Computed values

compound, symmetry, case, experiment, method, remark, result
trigonal W4S3Se5, P3m1, under biaxial strain of -2% in the (0001) plane, -, PBE+D3(BJ), -, total energy per atom referenced to zero strain 13.18 meV atom⁻¹; average in-plane stress (σ_xx + σ_yy)/2 (tensile > 0) -5.626 GPa
ZrWSiN, R3m, at 20 GPa, -, DFT-PBE, -, "near-Fermi-level density of states (DOS, window half-width ≈ 0.2 eV) 0.555 states/eV per atom; ⟨v_F⟩ 3.973 10⁵ m/s"
monoclinic Sr4ScNbO8, C2/m, -0.5% uniaxial strain parallel to [010], -, DFT-PBE, -, cell volume per atom 15 Å^3/atom
cubic YVO3, Pm-3m, -, "YVO3 (low-temperature perovskite phase (below 75 K), Pnma): ordered moment 1.72 μB (single crystal, for V, neutron diffraction magnetic refinement)", DFT-PBEsol, doubtful, highest spin magnetic moment among all atomic sites 0.371 Bohr magnetons
Chevrel-phase NaMo6Se8, -, under biaxial strain of +2% in the (10-10) plane, "unstrained NaMo6Se8 (R-3): volume 20.66 Å³/atom (300 K, diffraction)", DFT-PBEsol, -, cell volume per atom 21 Å^3/atom
trigonal CdHgSSe, P3m1, -, -, Stillinger-Weber (force field), -, incompressibility 57 GPa
monoclinic HgZnS2, Cm, under biaxial strain of -0.8% in the (001) plane, -, DFT (r2SCAN), -, a-axis lattice constant 13.16 Å; b lattice parameter 3.933 Å; unit cell dimension c 11.51 Å; mass density 6.112 g/cm³; mean nearest-neighbour distance 2.382 Å; shortest center-to-vertex distance in the Hg coordination polyhedron 2.533 Å
monoclinic SnGeSi, C2/m, -, -, DFT (LDA), -, cell volume per atom 24 Å^3/atom
tetragonal YIn2AlN4, I4/mmm, -, -, DFT (r2SCAN), -, electron effective mass 0.11 m_e
tetragonal SrCa2F6, I4/mmm, under biaxial strain of -2% in the (001) plane, -, r²SCAN+D3(BJ), without LO-TO splitting, highest Γ-point phonon frequency 431 cm⁻¹
triclinic Ca2Mn2Ni5F18, P-1, -, -, DFT (r2SCAN), -, highest spin magnetic moment among all atomic sites 4.610 Bohr magnetons
Pt2Al9, P21/c, +1.5% biaxial strain in the (001) plane, -, DFT-PBEsol, -, largest Al–ligand distance in the first coordination shell 3.171 Å; strain perpendicular to the (001) plane -1.258 %
tetragonal SnCdO2, P4mm, -, -, DFT (LDA), -, cell volume per atom 16 Å^3/atom
cuprite-type Ag2O, -, under biaxial strain of -1.5% in the (001) plane, -, DFT-PBEsol, -, lowest zone-center optical phonon frequency (negative if imaginary) 41.43 cm⁻¹
CsI, Fm-3m, -, CsI (Pm-3m): highest zone-centre phonon 63.71 cm⁻¹ (measured phonon dispersion), DFT (r2SCAN), without LO-TO splitting, highest Γ-point phonon frequency 62 cm⁻¹
BaMoSe4, I41/a, -, -, DFT (LDA), -, computed VBM–CBM gap 0.4 eV